First-principles data

Within DFT-r2SCAN, KTaO3 in Cmcm, no. 63 is found to have a volume of 20 Å³ per atom. As measured, KTaO3 (Pm-3m) has a volume of 12.69 Å³/atom (298 K, diffraction).
GaInP2 in P3m1, no. 156 was studied in DFT (LDA), where its lowest optical phonon at the zone centre (negative if imaginary) equals 45.64 cm⁻¹.
Within DFT-PBEsol, zinc-blende GaSb in F-43m is found to have a lattice constant a of 6.112 Å, a density of 5.571 g/cm³ and a mean distance to the nearest neighbour of 2.646 Å. In the lab, it shows a = 6.09 Å (cubic, single crystal) and a density of 5.6137 g/cm³ (single crystal, 298 K).
Within DFT (LDA), Ba3O2S in I4/mmm is found to have a mean electron mass of 0.41 electron masses.